crystal  space group  case  method  remark  result  lab value
hexagonal HoPdIn  P-62m, No. 189  -  r²SCAN  -  density 9.99 g cm⁻³; formation energy with respect to competing phases -36 meV atom⁻¹; total DOS at the Fermi energy 0.75 per eV per atom  -
orthorhombic CuAlTe₂ (copper aluminum ditelluride)  Pna2₁, No. 33  -  r²SCAN  -  ΔHf -0.42 eV/atom  -
tetragonal Pt₅Si  I4/mcm, No. 140  -  r²SCAN  -  net spin moment 0.00 μ_B/atom  -
gamma-sodium molybdate  -  -  r²SCAN  -  EST (electron) 1.08 eV; electron polaron level below the CBM 2.51 eV; energy level below the CBM of an electron self-trapped on Mo 2.51 eV  -
monoclinic CrCl₂ (chromium(II) chloride)  C2/m, No. 12  -  HSE06+D3  -  theoretical energy gap 3.29 eV  -
rhombohedral Sr₃GdRhO₆  R-3c, No. 167  -  r²SCAN  the magnetic order is undecided  net spin moment 0.64 μ_B/atom  -
tetragonal NaLaS₂ (sodium lanthanum sulfide)  I4₁/amd, No. 141  -  PET-MAD, in a cluster expansion on structures that the potential relaxed and DFT didn't  -  order–disorder transition temperature from an MLIP-based cluster expansion 1099 K; complete disordering temperature (MLIP-based cluster expansion) 1118 K; proportion of antisites at 1000 K predicted by a cluster expansion of machine learning interatomic potential energies 1.3 %; cluster-expansion ordering energy based on a machine-learned interatomic potential 65 meV atom⁻¹  -
NaScO2  P63/mmc  (0001) surface  r²SCAN  -  IE (semilocal DFT) 2.06 eV; semilocal electron affinity χ = E_vac − EC -2.46 eV  -
C15 HfW2  Fd-3m  (111) surface  r²SCAN  -  surface energy γ 3.46 J/m²  -
ThCl4  I41/a  -  r²SCAN  -  V/N 27.3 Å³/atom  ThCl4 (I41/amd): volume 26.88 Å³/atom (diffraction)
beryllium-doped GaP containing 20 mol% GaAs, with a dopant concentration of 10^18.95 cm⁻³, grown at 1000 °C and anion share 0.45  -  -  HSE (33% exact exchange) defect energies in mass action  -  log10 p (cm^-3) 18.95; supersaturation Δμ -0.339 eV  -
⅔ F + ⅓ H on diamond (111) at +1% strain  -  -  Ours   (r²SCAN)  -  ionization potential (IP) 6.66 eV; electron affinity (EA) 2.35 eV  -
Si: silicon with 1 N and 2 O added, and 2 Si removed, in charge state −1, structure 66dc7c  -  -  r²SCAN  -  E − E_initial -0.54 eV  -
monoclinic PaTe₃  P2₁/m, No. 11  -  PBEsol  -  Hubbard-I promotion energy of an f electron into empty conduction states 1.5 eV  -
TiC-gated stack of 1.2-nm-thick HfO₂ on 0.4-nm-thick SiO₂ whose oxygen layer contains 3 C and whose contact plane contains 2 Hf and 2 Ta  -  -  PBEsol  -  interfacial work of separation 9.19 J/m²  -
tetragonal Lu₅Pt₂Ga  I4/mcm, No. 140  -  r²SCAN  -  density 12.05 g cm⁻³; formation energy with respect to competing phases 48 meV atom⁻¹; cohesive energy Ec 5.39 eV/atom; total DOS at the Fermi energy 0.98 per eV per atom  -
cubic Ca₃Al₂Si₃O₁₂  Ia-3d, No. 230  -  HSE06+D3  -  theoretical energy gap 7.26 eV  -
rhombohedral MgMnAu₄Zn₂  R-3m, No. 166  -  r²SCAN  -  largest site-resolved magnetic moment 4.17 Bohr magnetons; μ0M 0.00 T; absolute spin polarisation at the Fermi level 0.0 %; ferromagnetic stabilization energy relative to the lowest competing magnetic order -11 meV per magnetic atom  -
monoclinic K₂Zr₃Se₆  C2/m, No. 12  -  PBE  -  theoretical energy gap 0.00 eV  -
Rh2InTe  P4/nmm  -  PBE  -  net spin moment 0.00 μ_B/atom  -
orthorhombic HgICl  Pmmn, No. 59  -  HSE06  -  theoretical smallest direct gap 1.83 eV  -
tetragonal ZrTiAs  I4/mmm, No. 139  -  r²SCAN  -  V/N 17.7 Å³/atom  -
crystal of SnS with sodium doping of 10^18.1 per cm³, thermally annealed at 350 °C following 350 °C growth at anion share 1 under hydrogen at 10^−4 bar  -  -  VASP (PBEsol with hybrid band edges)  hydrogen from H2 or its compound with the anion, whichever gives it the lower chemical potential  log10 p (cm^-3) 18.65; log₁₀ of the solute saturation concentration in cm⁻³ 19.86; supersaturation Δμ -0.395 eV  -
orthorhombic ZnTaF₇  Imma, No. 74  -  r²SCAN  -  ΔHf -3.17 eV/atom  -